DFT results

Compound	Space group	System	observed	Theory	Remark	me* [m0]
triclinic Hf2PdS6	P-1, No. 2	-	-	GLLB-SC	-	0.71
tetragonal Fr2AsOF5	I4mm, No. 107	external pressure of 4.5 GPa	-	DFT-HSE06	-	0.59
trigonal Cd5Hg3S8	P3m1, No. 156	-0.8% biaxial strain parallel to (11-20)	-	DFT-PBEsol	doubtful: the gap is so narrow that the bands may be inverted	0.05
trigonal Bi2S3	P31c, No. 159	+1.6% biaxial strain parallel to (0001)	Bi2S3 (Pnma): electron mass = 0.76 m_e (polycrystal, 3.4e+19 carriers per cm³, 295 K)	DFT-PBEsol	-	0.23
hexagonal SbCl5	P6_3/mmc, No. 194	external pressure of 0.5 GPa	-	r²SCAN+D4	-	0.42
triclinic C16H4F6P2Se2	P-1, No. 2	-	-	HSE06+D3	-	3.82
monoclinic NaCuMnSe2	Cm, No. 8	-	-	DFT-r2SCAN	-	0.21
rhombohedral Sc2CF2	R-3m, No. 166	+2.25% [11-20]/[0001] shear strain	-	DFT (LDA)	doubtful	0.63
monoclinic GaAlBP3	Cm, No. 8	at the lattice parameters of GaAlBAs3	-	DFT-r2SCAN	-	0.31
trigonal InAlPAs	P3m1, No. 156	under uniaxial strain of +3% in the [1-100] direction, other dimensions fixed	-	MGGAC	doubtful	0.37
K2ZrTiO6	Cm	+1.6% uniaxial strain along [100]	-	DFT-PBEsol	-	1.39
rhombohedral Sn2GeS6	R-3, No. 148	-	-	rev-vdW-DF2	-	0.39
monoclinic Sb2SSe2	C2/m, No. 12	external pressure of 0.5 GPa	-	r²SCAN+D3(BJ)	-	0.19
C7H8N4Te	P21	at 3 GPa	-	rVV10	-	2.83
tetragonal Tl3SeO4F	I4/mcm, No. 140	-	-	DFT-PBEsol	doubtful	0.87
orthorhombic Pb2SiO4	Pnma, No. 62	-	-	DFT-PBEsol	-	0.87
monoclinic C4H9Cl2F3O3PSeSb	P2_1/c, No. 14	at the lattice parameters of C4H9Cl2F3O3PSSb	-	r²SCAN+D3(BJ)-ATM	-	2.08
trigonal AgGaS2	P3m1, No. 156	-1.5% uniaxial strain parallel to [11-20]	-	DFT-r2SCAN	doubtful: the cells may differ in a second way, such as a distortion that only some of them made, so their differences needn't come from the stated change	0.36
coesite (SiO2)	C2/c, No. 15	-0.8% biaxial strain parallel to (010)	SiO2 (amorphous): electron mass = 0.5 m_e (film, tunnelling effective mass, thermally grown thin oxide, Fowler-Nordheim tunnelling)	N12	-	0.52
rhombohedral MgZn5S4Te2	R3, No. 146	-	-	DFT-PBEsol	-	0.18
tetragonal Zn2PbSe4	I-42m, No. 121	-	-	MS1	-	0.11
tetragonal ZnAc2O4	I4/mmm, No. 139	-1% biaxial strain parallel to (001)	-	DFT-r2SCAN	-	0.49
monoclinic La2YIn3S6	C2/m, No. 12	under biaxial strain of +2.25% in the (010) plane, other dimensions fixed	-	DFT-HSE06	doubtful	1.47
rhombohedral Pb2Zn3Se5	R3m, No. 160	external pressure of 3 GPa	-	DFT (LDA)	-	0.70
triclinic C11H24Cl6Tl2Te2	P-1, No. 2	-	-	r²SCAN+D3(BJ)-ATM	-	1.91
Cs2InBiI6	R3	+1.5% shear strain between [1-100] and [0001]	-	DFT-HSE06	doubtful: the cells may differ in a second way, such as a distortion that only some of them made, so their differences needn't come from the stated change	0.12
β-CuCNS	R3m, No. 160	under uniaxial strain of +1.6% in the [11-20] direction, other dimensions fixed	-	DFT-PBEsol	doubtful	1.44
trigonal Cs2PtTeO6	P-3m1, No. 164	-	-	DFT-r2SCAN	-	4.22
chalcopyrite ZnSiAs2	I-42d	-	-	DFT-PBEsol	doubtful	0.34
rhombohedral Zn3InAlSe6	R3, No. 146	-1.5% biaxial strain parallel to (0001)	-	DFT-r2SCAN	-	0.18
trigonal LuInCr2O8	P-3m1, No. 164	-	-	optB88-vdW	-	1.26
La3Au3Sb2AsH3	R3	-	-	WC	-	0.28